Calculated properties

formula & symmetry & case & functional & remark & result & observed \\
\hline
Ta2CSb2 & R-3m & sheet, 2 layers & HSE06+D3(BJ) & - & calculated band gap E$_g$ 0.00 eV & - \\
Pt$_2$La$_3$Ca & Pmc2$_1$ & (110) slab, 13.0-Å-thick slab & WC & - & calculated band gap E$_g$ 0.00 eV & - \\
C$_3$NH$_5$Br & P$\bar{1}$ & - & HISS & - & calculated smallest valence-to-conduction band gap at the same k-point 5.424 eV; hole effective mass (harmonic mean over directions) 2.304 mₑ & - \\
TlO$_3$Cl & R3m & - & hybrid DFT (HSE06) & doubtful: it relaxed to a cell whose proportions differ from the given one's by over 8% & hole effective mass (harmonic mean over directions) 2.896 mₑ & - \\
La5Sn3Br & P63/mcm & neutral La vacancy (7-fold site), 36-atom cell & hybrid DFT (HSE06) & - & DOS near E$_F$ (about ±0.4 eV) 0.566 states/eV per atom & - \\
MgRbSbBr$_6$ & P312 & (11$\bar{2}$0) slab, 10.6-Å-thick slab & DFT-PBEsol & - & CBM depth below vacuum 3.95 eV & - \\
Hf4CuZn & P4/mcc & neutral Cu vacancy, 24-atom cell & DFT (r2SCAN) & - & DOS near E$_F$ (about ±0.4 eV) 0.963 states/eV per atom & - \\
BaLiP & P$\bar{6}$m2 & (11$\bar{2}$0) slab, 17.5-Å-thick slab & LAK & - & ionization potential (IP) 2.89 eV & - \\
MgCd7Se4Te4 & Cm & close pair & DFT-PBEsol & doubtful: the cells may differ in a second way, such as a distortion that only some of them made, so their differences needn't come from the stated change & pair interaction energy E$_{int}$ (negative values indicate attraction) -0.245 eV & - \\
orthorhombic CuSrO$_2$ & - & - & DFT (r2SCAN) & - & a-axis length 3.597 Å; unit-cell edge length b 16.18 Å; cell length c 3.918 Å & a = 3.57, b = 16.32, c = 3.91 Å (300 K, on the paper's own axes) \\
Rb3SF & Pm-3m & - & PET-MAD-S 1.6+D3(BJ) (machine-learned potential) & - & longitudinal sound velocity v$_l$ (polycrystalline) 3.474 km/s; polycrystalline transverse sound velocity 1.888 km/s; θ$_D$^el 203.9 K & - \\
GaInSSe & Cm & 2D slab, 2L & rev-vdW-DF2 & doubtful & ionization potential (IP) 5.64 eV & - \\
Ga$_6$P$_5$As & P31m & carbon replacing phosphorus (site 1 of 2), 1/15 substitution & DFT (r2SCAN) & - & a-axis length 6.633 Å; cell length c 6.321 Å; ⟨d$_{NN}$⟩ (dopant site, 4-fold coordination) 2.031 Å; change in cell volume per atom -2.720 % & - \\
D0c AlPt$_3$ & - & manganese replacing aluminum, 1/8 substitution & DFT-PBEsol & - & substitution energy 1.90 eV & - \\
BeLiAs & P6$_3$mc & neutral beryllium antisite on the lithium site, 72 atoms/cell & N12-SX & - & calculated widest gap in the density of states around E$_F$ 0.397 eV; calculated occupied-unoccupied gap 0.397 eV; M$_{tot}$ per cell 1 μB; maximum spin magnetic moment on a single atom 0.128 μB & - \\
Au$_2$Nb & P6/mmm & platinum replacing gold, Pt doping level: 3.12% & hybrid DFT (HSE06) & doubtful: the cells may differ in a second way, such as a distortion that only some of them made, so their differences needn't come from the stated change & DOS near E$_F$ (about ±0.4 eV) 0.222 states/eV per atom & - \\
BiY$_6$Se$_5$ & C2/m & (010) slab, 12.3-Å-thick slab & hybrid DFT (HSE06) & - & calculated band gap E$_g$ 0.00 eV & - \\
Al$_4$BaS$_7$ & Pmn2$_1$ & phosphorus replacing sulfur (site 3 of 4), 1/14 substitution & DFT (r2SCAN) & - & M$_{tot}$ per cell 1 μB; maximum spin magnetic moment on a single atom 0.431 μB & - \\
Al$_2$NiPt & I$\bar{4}$m2 & - & MS2 & - & DOS near E$_F$ (about ±0.4 eV) 0.263 states/eV per atom & - \\
Ta2Ti5WMo4 & I4/mmm & - & DFT (r2SCAN) & doubtful: the cell and its end members may not have kept one structure & mixing energy relative to TaW$_3$Mo$_2$ and TaTi$_3$Mo$_2$ in the P4/mmm structure 14.27 meV atom⁻¹ & - \\
bismuth selenobromide & - & 2D slab & rev-vdW-DF2 & doubtful & CBM depth below vacuum 4.83 eV & - \\
K2HOBr & P21/m & (010) surface, 4.2 Å film & HISS & - & calculated smallest valence-to-conduction band gap at the same k-point 5.430 eV & - \\
ordered Sr$_{0.5}$Ca$_{0.5}$Sn$_3$ & R$\bar{3}$m & - & PET-MAD-S 1.6 (machine-learned potential) & - & formation energy from the elements -0.37 eV/atom & - \\
Mg4Y5Zn & P4/mmm & Ca substituting for Y (site 2 of 3), 5% Ca & DFT-PBEsol & - & DOS near E$_F$ (about ±0.4 eV) 1.006 states/eV per atom & - \\